At the r²SCAN level, rhombohedral MgMnAu5Zn3 (R3m) shows a volume of 16.1 Å³ per atom.
At the r²SCAN level, trigonal Ba2Be4Al2O9 (P3) shows a formation energy of -3.03 eV per atom.
In experiments on ErAl2Ge2 (P-3m1), the density is 6.032 g/cm³ (Al2CaSi2 type, X-ray density, powder XRD Rietveld). At the r²SCAN level, trigonal ErAl2Ge2 (P-3m1) shows a density of 6.01 g/cm³, an energy above competing phases of -10 meV/atom and a states at Fermi level of 0.28 per eV per atom.
According to VASP (PBE), Sb impurity in strained Ge(001) under F (ε = +1%, Δμ_F = −0.04 eV) has a distance to a phase boundary of 0.015 eV.
According to learned potential, on a structure that it relaxed and DFT didn't, the (101) orthorhombic MgPtAl surface (Pnma) has an adsorption energy of H by a learned potential, on a structure that it relaxed and DFT didn't of -0.14 eV, an adsorption energy of CH3 by a learned potential, on a structure that it relaxed and DFT didn't of 0.38 eV and an adsorption energy of H less that of CH3 by a learned potential, on a structure that it relaxed and DFT didn't of -0.52 eV.
At the r²SCAN level, rhombohedral ordered Na0.2Li0.8Cl (R-3m) shows a net magnetic moment of 0.00 μB per atom.
At the r²SCAN level, hexagonal Sr3Sb2O3 (P63) shows a density of 4.81 g/cm³, an energy above competing phases of 145 meV/atom and a cohesive energy of 4.46 eV/atom.
In experiments on YH2 (Fm-3m), the volume is 11.71 Å³/atom (diffraction). At the r²SCAN level, fluorite-type yttrium dihydride (spin-restricted) shows a volume of 11.7 Å³ per atom.
According to PBEsol, trigonal Ti2Ag2N (P-3m1) has a density of 7.75 g/cm³ and a states at Fermi level of 0.62 per eV per atom.
At the r²SCAN+rVV10 level, orthorhombic potassium cadmium trichloride (Pnma) shows a volume of 25.1 Å³ per atom.
When ScAl3C3 (P63/mmc) is measured, the volume is 11.68 Å³/atom (diffraction). At the r²SCAN level, ScAl3C3 (P63/mmc) shows a volume of 11.6 Å³ per atom.
At the r²SCAN level, the (001) tetragonal ZrIr5AuAl3 surface (I4/mmm) shows a surface energy of 1.80 J/m².
According to rev-vdW-DF2, monoclinic PdSnF8 (C2) has a formation energy of -1.82 eV per atom.
According to r²SCAN+rVV10, trigonal scandium diiodide (P-3m1) has a formation energy of -1.28 eV per atom.
According to r²SCAN+rVV10, the (001) tetragonal LaPt3B surface (P4mm) has a surface energy of 1.72 J/m².
Experiment gives CuI (F-43m) an ionisation energy of 6 eV (photoemission threshold). According to r²SCAN+D4, the (001) tetragonal copper(I) iodide surface (P4/nmm) has an ionization potential of 4.84 eV.
According to r²SCAN, Sc2MgZrAs4 (R3m) has a net magnetic moment of 0.00 μB per atom.
According to our DFT code (LDA), ⅔ CN + ⅓ As on the C face of 3C-SiC(111) at +2.5% strain (remark: counted from the hydrogen-terminated face) has an added surface stress of -6.49 N/m.
According to r²SCAN, tetragonal RbAcMo2O8 (I-4m2) has a net magnetic moment of 0.00 μB per atom.
At the RPBE level, palladium on nickel on rhodium (111) at a temperature of 100 °C shows a d-band centre of -2.14 eV and a lowest exchange energy with the second layer of 0.42 eV.
According to r²SCAN, PbBi2Zn2Ge4O14 (C2) has a net magnetic moment of 0.00 μB per atom.
According to r²SCAN, the (001) orthorhombic Ca2Pd2Cd surface (Immm) has a surface energy of 0.82 J/m².
At the r²SCAN+rVV10 level, monoclinic ThZrTe6 (Pm) shows a net magnetic moment of 0.00 μB per atom.
According to r²SCAN+rVV10, orthorhombic Tl(BF4)F2 (Pnma) has a volume of 12.6 Å³ per atom.
According to r²SCAN+rVV10, monoclinic tantalum oxide dichloride (C2/m) has a net magnetic moment of 0.00 μB per atom.
At the HSE06 level, YBiO4 (I41/amd) shows a theoretical least direct gap of 2.55 eV.
According to r²SCAN+rVV10, trigonal Ba3P2H2 (P3m1) has a formation energy of -0.92 eV per atom.
Experiment gives HfN (Fm-3m) a volume of 11.53 Å³/atom (diffraction). At the PBEsol level, hexagonal hafnium nitride (P63/mmc) shows a volume of 11.4 Å³ per atom.
According to r²SCAN, LiMgAlO3 (Imm2) has a density of 3.55 g/cm³ and a cohesive energy of 5.49 eV/atom.
At the r²SCAN level, the (010) surface of Fe3ZnAlB3 (Cmcm) (remark: on (010), nearest to Zn) shows a barrier to splitting gaseous H2 in r2SCAN of 1.10 eV, a transition-state energy for splitting H2 in r2SCAN of 1.10 eV and an energy of H2's fragments side by side in r2SCAN of 0.03 eV.
At the VASP (PBE, rigid bands) level, the H–Si5–H film strained by −1.5% at a sheet hole density of 8 × 10¹² cm⁻² shows a Stark shift of the gap of -47 meV.
According to r²SCAN+rVV10, the (11-20) hexagonal RbTlO2 surface (P63/mmc) (atoms: as cut) has a semilocal ionisation energy of 5.08 eV and a semilocal electron affinity of 3.74 eV.